First-principles data

formula; symmetry; case; theory; remark; result; experiment
Tl2O6BrCl; R3m; -; HSE06; doubtful: two programs disagree under PBEsol; unit-cell edge length c 17.70 Å; -
Ag15Pt; P-6m2; -; PBEsol; -; minimum optical phonon frequency ω_min at the Γ point (imaginary modes negative) 50.09 cm^-1; -
Al3CrNi2; P4/mmm; biaxial ε_∥ = -2%, (001) plane; PBEsol; not the ground state; "density of states within about 0.4 eV of the Fermi energy 0.645 states/eV per atom; largest local magnetic moment (spin contribution) 1.572 μ_B; strain-induced change in total energy 2.963 meV atom⁻¹; average of the two in-plane principal stresses (tension taken as positive) -2.155 GPa"; -
C6H22Br4N2Sn; P-1; pressurized to 3 GPa; r²SCAN; -; CBM effective mass 1.08 mₑ; -
Hf3Y4; I4/mmm; biaxial ε_∥ = +2%, (001) plane; HSE06; -; atomic volume 28.9 Å3/atom; -
AlCu6; C2/m; -; HSE06; doubtful: it includes the strain energy of another functional's geometry; ΔE_f -0.07 eV/atom; -
C4H8I4Sn; P-421c; pressurized to 4.5 GPa; rVV10; -; minimum optical phonon frequency ω_min at the Γ point (imaginary modes negative) -32.46 cm^-1; -
Al5Co2Cu2Ni; Cm; -; r²SCAN; -; "lattice parameter along the a axis 11.69 Å; unit-cell edge length b 4.008 Å; unit-cell edge length c 6.645 Å; crystal density 5.608 g/cm³; mean nearest-neighbor separation 2.404 Å; cell angle beta (conventional cell) 123.4 degrees"; -
bridgmanite (MgO3Si); Pnma; -; MACE-MPA-0 (machine-learned potential); -; atomic volume 8.4 Å3/atom; volume = 8.13 Å³/atom (diffraction)
Ba2SrCaSe3S; P1; -; optB88-vdW; doubtful: it includes the strain energy of another functional's geometry; energy relative to the Pm ordering 2.955 meV atom⁻¹; -
SbPTe; P4/nmm; -; r2SCAN+D3(BJ); -; "crystal density 6.202 g/cm³; mean nearest-neighbor separation 2.898 Å; lattice parameter along the a axis 3.759 Å; unit-cell edge length c 10.62 Å; avg. NN distance at the Te site (4 neighbors) 3.047 Å"; -
Cd3Zn2Se3Te2; Cm; -1.5% uniaxial strain along [100]; PET-OMat-S (machine-learned potential); -; "strain-induced change in total energy 1.217 meV atom⁻¹; σ (uniaxial, tension positive) -0.850 GPa"; -